Calculated properties

(1 0 1)-oriented double perovskite LiSr$_2$ReO$_6$ surface (I4/m, tetragonal) / r2SCAN+rVV10 / ionisation energy 5.11 eV
(20$\bar{2}$1)-oriented TiP-type zirconium monoarsenide surface / DFT (r2SCAN) / γ$_{surf}$ 1.29 J/m2
SrV4O9 (P4/n), temperature: 600 / hybrid DFT (HSE06) (remark: without scattering by spins) / highest principal lattice thermal conductivity at 600 K from the Peierls–Boltzmann equation with the HSE06 hybrid functional 4.01 W/m-K / isotopically pure mean κ$_L$ at 600 K (HSE06, BTE) 3.21 W/m-K / lattice thermal conductivity κ$_a$ at 600 K (Boltzmann transport, HSE06 hybrid functional) 4.01 W/m-K / lattice thermal conductivity along the b axis at 600 K from the Boltzmann transport equation with HSE06 4.01 W/m-K / c-axis κ$_l$ at T = 600 K obtained by solving the BTE at the HSE06 level 1.58 W/m-K
cesium bismuthide (P6$_3$/mmc, hexagonal), no spin / DFT (r2SCAN) / atomic volume 58.9 Å³/atom
SbI$_3$Br$_2$Cl$_6$ (P$\bar{1}$, triclinic) / BSE on r2SCAN / Cl K-edge linear dichroism 0.59 Mb / BSE core-exciton binding energy of the first Cl K-edge peak 2.1 eV
(1 1 1)-oriented MnFe$_5$Al$_6$ surface (P4/mmm, tetragonal) / DFT (r2SCAN) / γ$_{surf}$ 1.91 J/m2
chalcopyrite copper aluminum disulfide / HSE06+D3 / calculated bandgap 3.13 eV [experiment: band gap 3.5 eV (optical absorption and thermoreflectance)]
As$_2$Te$_2$Se (R$\bar{3}$m, rhombohedral) / an independent-particle absorption spectrum (r2SCAN+rVV10, shifted to G0W0's gap) / zero-frequency birefringence at the independent-particle level 0.872 / spread in the absorption edge across light polarizations 0.01 eV / static refractive index in the independent-particle approximation 5.95 / independent-particle electronic dielectric constant 35.40 / maximum theoretical power conversion efficiency (PCE) of a solar absorber layer 100 nm thick 18.4 % / calculated energy of the absorption threshold above the fundamental gap 0.23 eV
(1 0 0)-oriented CaRhAs$_2$ surface (Pnma, orthorhombic) / r2SCAN+rVV10 / γ$_{surf}$ 1.17 J/m2
IrSb2 (P21/c) / DFT (r2SCAN) / formation energy per atom -0.43 eV atom⁻¹
YGe3 (Cmcm), (150) surface / DFT (PBEsol) / γ$_{surf}$ 1.02 J/m2
CuHg$_2$AlTe$_4$ (Pmn2$_1$, orthorhombic) / Meep, on r2SCAN+rVV10 with the gap of HSE06 / polarization extinction ratio (PER) of the wire grid at 365 nm 23.4 dB / wire grid polarizer transmission (365 nm) 68 %
WAs14O24 (P1) / r2SCANh / magnetization M 0.00 μ_B/atom
Pt$_2$SnBi$_3$ (Pm, monoclinic) / r2SCAN+rVV10 / ρ 12.32 g/cm3 / formation energy ΔE$_{cp}$ relative to the most competing phases 21 meV per atom / cohesive energy E$_c$ 4.21 eV atom⁻¹ / total DOS at the Fermi energy 0.28 per eV per atom
(1 3 1)-oriented bismuth tungstate surface (Aea2, orthorhombic) / r2SCAN+rVV10 (remark: may be polar) / γ$_{surf}$ 1.24 J/m2
L12-ordered CuAu$_3$, start: PBEsol / G₀W₀@PBEsol / τ$_e$ at 2 eV (G₀W₀, PBEsol starting point) 14.5 fs / electron λ$_{inel}$ (2 eV, G₀W₀ on PBEsol) 21.6 nm / τ$_h$ at 2 eV (G₀W₀, PBEsol starting point) 14.6 fs / hole λ$_{inel}$ (2 eV, G₀W₀ on PBEsol) 2.7 nm / electron λ$_{inel}$ (5 eV, G₀W₀ on PBEsol) 4.2 nm
CdRh2O4 (Fd-3m), (100) surface / DFT (r2SCAN) / ionisation energy 4.19 eV
Y$_3$GaTe$_2$ (C2/m, monoclinic), temperature: 300 / Boltzmann equation in the hybrid HSE06 (remark: without scattering by electrons; metallic, and in good metals electrons carry most of the heat; the lattice part leaves out scattering by electrons, so may be too high) / direction-averaged lattice thermal conductivity κ$_{lat}$ at room temperature from the HSE06 phonon BTE 8.83 W/m-K / phonon thermal conductivity κ$_{ph}$ at room temperature in the direction of poorest heat conduction, calculated with HSE06 8.21 W/m-K / HSE06 anisotropy ratio (max/min) of the lattice thermal conductivity at room temperature 1.14
Y$_2$Cu$_2$Si$_3$ (Cmcm, orthorhombic), spin-orbit: if heavy / isotropic Eliashberg theory in r2SCAN / superconducting critical temperature T$_c$ (isotropic Migdal–Eliashberg, r2SCAN, with any spin–orbit coupling correction) 0.0 K
Sc$_2$TeS$_2$ (Immm, orthorhombic) / strained cells' levels (r2SCAN, without spin-orbit coupling) / electron deformation potential 3.2 eV
LiNb$_2$O$_5$ (P1, triclinic) / DFT (r2SCAN) / ρ 4.92 g/cm3 / formation energy ΔE$_{cp}$ relative to the most competing phases 47 meV per atom / cohesive energy E$_c$ 6.33 eV atom⁻¹
Ra$_3$TiTa$_4$O$_{15}$ (Pc, monoclinic) / DFT (r2SCAN) / atomic volume 14.1 Å³/atom
Mg$_2$Cu$_3$Be (P6$_3$/mmc, hexagonal) / DFT (r2SCAN) / ρ 5.16 g/cm3 / formation energy ΔE$_{cp}$ relative to the most competing phases 8 meV per atom / cohesive energy E$_c$ 3.27 eV atom⁻¹ / total DOS at the Fermi energy 0.36 per eV per atom
Sr$_2$Hf$_7$O$_{16}$ (R$\bar{3}$, rhombohedral), temperature: 300, grain: 20, mass of: Sr, mass: 40.1 / Boltzmann equation in the hybrid HSE06, with Sr's mass set to 40.1 / average κ$_L$ at room temperature (HSE06 BTE, one element's mass modified) 5.26 W/m-K / largest principal value of the HSE06 BTE lattice thermal conductivity tensor at room temperature after mass substitution on one element 5.73 W/m-K / phonon thermal conductivity κ$_{ph}$ in the lowest-κ direction at room temperature, from the Boltzmann equation with the HSE06 hybrid functional and a modified mass for one element 5.03 W/m-K / HSE06 BTE anisotropy factor of κ$_{lat}$ (max/min over directions) at room temperature with the mass of one atomic species changed 1.14 / HSE06-BTE mean phonon thermal conductivity κ$_{ph}$ at room temperature with no isotope disorder and the mass of one element substituted 5.27 W/m-K / average fractional linewidth Γ/ω at room temperature from the HSE06 phonon BTE with a fictitious mass for one atomic species 2.32 %